Simulation summary

Q: What does PBEsol give for zincblende ZnSe (biaxial ε∥ = +1%, (111) plane)?
A: The volume per atom is 22.6 Å³/atom.
In the lab, unstrained ZnSe (F-43m) shows a volume of 22.55 Å³/atom (diffraction).

Q: What does r²SCAN+D4 give for indium aluminum phosphide (InAlP2) (P3m1, no. 156)?
A: The volume per atom is 22.8 Å³/atom.

Task: estimate the PBEsol result for scandium bismuth antimonide (Sc4BiSb3) (Pm-3m, no. 221).
Answer: volume per atom 24.9 Å³/atom

Q: What does LDA give for beta-AlLi (uniaxially strained by -1% along [110])?
A: The volume per atom is 15.2 Å³/atom.